Simulation summary

HSE06@PBE gives the (010) facet of Ag2S (silver sulfide) (space group Cmcm, #63) (10.4 Å thick) an ionization potential (IP) of 6.7 eV.

PBEsol predicts that the (001) surface of MnGaGe (space group P4/nmm) (17.6 Å film) (remark: doubtful: it includes the strain energy of another functional's geometry) has a surface energy of 1.4 J/m2.

PW91 predicts that a two-dimensional structure of BiSb3Se2TeS3 (remark: doubtful: it includes the strain energy of another functional's geometry) has a ΔE_mix vs. isostructural 2D BiSb3Se2Te4 and 2D BiSb3Se2S4 of 3.683 meV per atom.

PBEsol gives a neutral native Pb interstitial (Pb(i)) in intermetallic KPb2 (space group Fd-3m, #227) (supercell of 24 atoms, under potassium-rich conditions) (remark: doubtful) a defect formation energy of 1.9 eV.

PBEsol predicts that the (10-10) surface of cinnabar (HgS) (space group P3221) (4.8 Å film) (remark: doubtful: a label or description may not fit the structure that was computed) has a film thickness t from the outermost nuclear positions of 4.028 angstrom.

LDA predicts that a two-dimensional structure of BN (space group P-6m2, #187) (1L nanosheet) has an electron effective mass of 0.92 mₑ.

PBEsol predicts that Be3ZnS2Te2 (space group R3m, #160) (remark: doubtful: it includes the strain energy of another functional's geometry) has an E_f of -0.6 eV per atom.

GLLB-SC predicts that Sb7AsS12 (space group Pm, #6) has an electron effective mass of 0.47 mₑ.

revPBE+D3(BJ) predicts that CaZn2As2 (calcium zinc arsenide) (space group P-3m1, #164) has an E_f of -0.6 eV per atom.

LDA predicts that a substitutional N impurity at the C site (N(C)) (site 4 of 4) in VSi3C4 (space group P3m1, #156) (on 1 of 16 sublattice sites) (remark: doubtful: it includes the strain energy of another functional's geometry) has an energy of substitution of -2.2 eV.

PET-OMat-S (machine-learned potential) gives intermetallic CoPtPdNi (space group P4mm, #99) a cell volume per atom of 13 Å^3/atom.

LDA gives a substitutional Li impurity at the Au site (Li(Au)) (site 1 of 2) in intermetallic AuSn2In2 (space group C2, #5) (on 1 of 6 sublattice sites) (remark: doubtful: it includes the strain energy of another functional's geometry) an energy of substitution of 0.2 eV.

PBEsol gives a neutral native Ge interstitial (Ge(i)) in PbSiGe2 (space group P-4m2, #115) (supercell size: 32 atoms) (remark: doubtful: the cells may differ in a second way, such as a distortion that only some of them made, so their differences needn't come from the stated change) a density of states within about 0.4 eV of the Fermi energy of 0.361 states/eV per atom.

LDA predicts that a sheet of 3R-MoS2 (space group R3m) (2 layers) (remark: doubtful) has an ionization potential (IP) of 5.6 eV. In experiments on MoS2 (2H monolayer, P63/mmc), the ionisation energy is 6.02 eV (monolayer, UPS).

PBEsol gives the (010) facet of ordered Zr0.5Ti0.5Ge (space group Amm2, #38) (7.7 Å thick) a vacuum work function of 3.8 eV.

PBE0 predicts that SnSSe (space group P2/m, #10) has a theoretical smallest valence-to-conduction band gap at the same k-point of 2.347 eV.